First-principles data

formula, space group, case, theory, cell volume per atom [A^3/atom], measured
cubic perovskite barium stannate, -, -, LDA, 13.7, volume = 13.87 Å³/atom (diffraction)
indium sulfide, R-3c, -1% biaxial strain in the (10-10) plane, PBE, 22.7, unstrained In2S3 (R-3c): volume = 21.83 Å³/atom (diffraction)
TiW2N3, P-6m2, -, PBE, 10.1, -
AlFeLa2O6, P4/mmm, at 5 GPa, PBEsol, 10.6, -
ordered Sc0.5In0.5N, R-3m, -1.5% uniaxial strain along [0001], MACE-MPA-0 (machine-learned potential), 12.0, -
w-boron nitride, -, +1% biaxial strain in the (10-10) plane, PBE, 6.1, unstrained BN (F-43m): volume = 5.91 Å³/atom (diffraction)
ScP2S4I, P4/mmm, -, AM05, 24.1, -
GaIn2PAs2, Cm, -1% uniaxial strain along [001], MACE-MPA-0 (machine-learned potential), 26.5, -
CdPbS2, I4/mcm, at 6 GPa, PBE, 21.1, -
tantalum arsenide, P6_3mc, -, PBEsol, 18.0, -
cubic SrZrO3, Pm-3m, +1% biaxial strain in the (111) plane, rigid-ion Morse (force field), 14.5, unstrained SrZrO3 (Pnma): volume = 13.79 Å³/atom (diffraction)
Ni6CoMn, P4/mmm, -1.5% uniaxial strain along [001], MEAM (force field), 11.1, -
TiNbN2, P-6m2, -, r2SCAN, 10.3, -
Sn2Cu12SiGe, Fmm2, -, PBE, 13.7, -
MgGeSSe, R3m, -, PBEsol, 20.5, -
BaSb2, P6/mmm, -, PBE+D3, 36.1, BaSb2 (P21/m): volume = 35.13 Å³/atom (diffraction)
AlGa2In2P5, Cm, -1% biaxial strain in the (010) plane, PET-OMat-S (machine-learned potential), 22.6, -
4H-germanium, -, -, LDA, 22.7, "Ge (Fd-3m): volume = 22.63 Å³/atom (298 K, diffraction)"
CoNi2CuAl4, Pmmm, -1.5% uniaxial strain along [001], PET-OMat-S (machine-learned potential), 12.2, -
PbTiBa2O6, P4/mmm, -, PBE, 15.0, -
Al2Ga6P7As, P3m1, +1.5% biaxial strain in the (0001) plane, PET-OMat-S (machine-learned potential), 21.7, -
CdSnO2, P4/nmm, at 2 GPa, rVV10, 16.2, -
Na6AsPO8, P23, at 5 GPa, PBEsol, 12.4, -
PbSiGe2, P3m1, -1% biaxial strain in the (11-20) plane, PBE, 27.2, -
Zn3Hg6Eu2, R-3c, -, PBE+U, 24.3, -
FeCoPtNi, Pmmm, +0.8% uniaxial strain along [001], PET-OMat-S (machine-learned potential), 12.4, -
Pt3Zn3In2, Pmm2, -, PET-OMAD-S (machine-learned potential), 16.1, -
SbAlPAs, P3m1, -, r2SCAN, 28.2, -
LiTi2N3, Cmcm, -, PET-OMAD-S (machine-learned potential), 11.0, -
PdNi6Al, P4/mmm, -, PET-OMat-S (machine-learned potential), 11.6, -
AlCu2Ag2, R3m, -, EAM (force field), 15.1, -
Zr2HfS6, Immm, -, PBE, 20.3, -